Computed values

KRb3H4Po4 (Imm2) was studied in HSE (remark: doubtful), where its calculated direct gap Eg,dir equals 0.632 eV.
Within SevenNet-0 (machine-learned potential), In2GaAl2N5 (R3m) is found to have a B0 of 162 GPa.
Within GGA-PBEsol, Ti3Fe (Immm) is found to have a transverse acoustic velocity vT in polycrystalline form of 3.477 km s⁻¹ and a θD from elastic constants of 475.3 K.
Within GGA-PBEsol, Zr2InC (R-3m) (remark: without LO-TO splitting) is found to have a highest phonon wavenumber at q = 0 (without LO–TO splitting) of 581 1/cm.
Within GGA-PBEsol, Ba2PdAuP2 (Amm2) is found to have a DOS within ~0.4 eV of EF of 0.315 states/eV per atom and a maximum zone-centre phonon frequency ω_max of the modelled cell of 304.9 1/cm.
AgSn (Cmcm) was studied in HISS, where its mean atomic volume equals 22.1 Å³/atom.
WTeCl4 (P-1) was studied in DD-r²SCANH, where its calculated direct gap Eg,dir equals 1.821 eV.
TiSn3S7Se (R3m) was studied in rSCAN (remark: doubtful: it includes the strain energy of another functional's geometry), where its E_form equals -0.69 eV atom⁻¹.
AuAgCu2 (P4/mmm) was studied in r²SCAN, where its mean atomic volume equals 14.4 Å³/atom.
Within r²SCAN, Sr3CaSO3 (Amm2) is found to have a mean high-frequency relative permittivity of 3.881 and an orientationally averaged refractive index in the long-wavelength limit of 1.970.
TiW5Al2C4 (P3m1) was studied in PET-OMAD-S (machine-learned potential) (remark: without LO-TO splitting), where its highest phonon wavenumber at q = 0 (without LO–TO splitting) equals 704 1/cm.
BeCd3Te4 (Pmm2) was studied in r²SCAN, where its E_form equals -0.51 eV atom⁻¹.
Within DFT-LDA, KTlCu2Br2Cl2 (C2) is found to have a directionally averaged hole effective mass (harmonic mean) of 2.209 m₀, a maximum zone-centre phonon frequency ω_max of the modelled cell of 390.3 1/cm and an excess enthalpy over a mechanical mixture of I222 KTlCu2Cl4 and I222 KTlCu2Br4 of 5.670 meV per atom.
GaAl2P3 (I-4m2) (at 1 GPa) was studied in PET-OMat-S (machine-learned potential), where its mean κ_lat (T = 300 K) equals 42.16 W/mK, its lattice contribution to the thermal conductivity normal to the c axis at 300 K equals 47.10 W/mK and its lattice thermal conductivity (κxx + κyy + κzz)/3 at 300 K with one isotope per element equals 43.10 W/mK.
HfAgGa (P-6m2) (on the lattice of HfPdGa) was studied in r²SCAN, where its average distance from each atom to its closest neighbor equals 2.683 Å and its Ag-site bond length averaged over the 3 nearest neighbours equals 2.546 Å.
GeSiC2 (P-4m2) (+2% biaxial strain in the (001) plane) was studied in mBEEF, where its mean atomic volume equals 11.2 Å³/atom.
Within HSE, HfZr3Pt2 (P4mm) is found to have a B0 of 150 GPa.
CuPb2As3 (Cc) was studied in optB86b-vdW, where its calculated band-gap energy equals 0.00 eV.
Within BLYP, BeZnSi2P4 (I-4) is found to have a mean atomic volume of 18.9 Å³/atom.
Within HSE, Pd5Ni (P4/mmm) (remark: doubtful: the run may have ended in a false, metastable or unconverged electronic or spin state) is found to have a DOS within ~0.2 eV of EF of 0.467 states/eV per atom, a spin polarization near the Fermi level of -62.26 % and a highest spin magnetic moment among all atomic sites of 1.395 Bohr magnetons.
Within MACE-MPA-0 (machine-learned potential), Y2Na2S2TeSe (Amm2) is found to have a B0 of 49 GPa.
SnGe2Si5 (Pmm2) was studied in HSE, where its calculated direct gap Eg,dir equals 0.986 eV.
Ag2PbSnCl6 (R3) was studied in r²SCAN (remark: doubtful), where its directionally averaged hole effective mass (harmonic mean) equals 1.654 m₀.
Zr2TaRu6Sn3 (Cmmm) was studied in PET-OMAD-S (machine-learned potential) (remark: without LO-TO splitting), where its highest phonon wavenumber at q = 0 (without LO–TO splitting) equals 239 1/cm.
Experiment gives ZrZn2 (Fd-3m) a volume of 16.86 Å³/atom (diffraction). Within vdW-DF3-opt2, ZrZn2 (P63/mmc) is found to have a mean atomic volume of 16.7 Å³/atom.
GaAl4N5 (I4/m) (+1% uniaxial strain along [001]) was studied in r²SCAN, where its total energy per atom referenced to zero strain equals 0.819 meV per atom and its σ (uniaxial, tension positive) equals 3.236 GPa.
Experimentally, Cs2NaAlF6 (Fm-3m) has a = 8.628 Å (cubic elpasolite, high-pressure form). Within r²SCAN, Cs2NaAlF6 (Fm-3m) is found to have a crystal density of 4.491 g/cm³, an average distance from each atom to its closest neighbor of 2.143 Å, a lattice parameter a of 8.598 Å and an Al-site bond length averaged over the 6 nearest neighbours of 1.837 Å.
Sr4As2ClBr (P2/m) was studied in GGA-PBEsol, where its B0 equals 31 GPa.
Co3Pt3Ni2 (Fmmm) was studied in r²SCAN, where its crystal density equals 14.31 g/cm³, its average distance from each atom to its closest neighbor equals 2.592 Å, its lattice parameter a equals 7.084 Å, its cell length b equals 7.573 Å, its c equals 7.608 Å and its mean separation ⟨d⟩ between cobalt and its 12 closest neighbors equals 2.625 Å.
Hf2CuC (P63/mmc) was studied in WC, where its DOS within ~0.2 eV of EF equals 0.694 states/eV per atom.
LiBaScAs2 (I-4m2) was studied in DFT-LDA, where its E_form equals -1.23 eV atom⁻¹.
carbon dioxide (P42/mnm) (at 2 GPa) was studied in TM, where its calculated direct gap Eg,dir equals 7.171 eV.